compound & space group & case & expt. & functional & volume [Å³/atom] \\
\hline
PbGeSSe & R3m & - & - & PET-OMAD-S (machine-learned potential) & 24 \\
Co3Pd4Sn4 & P3m1 & - & - & SevenNet-0 (machine-learned potential) & 17 \\
NiZnTe2 & R3m & - & - & GGA-PBEsol & 25 \\
15R-ZnS & R3m & -0.5% uniaxial strain along [1-100] & unstrained ZnS (15-layer polytype, R3m): volume 19.85 Å³/atom (diffraction) & Stillinger-Weber (force field) & 20 \\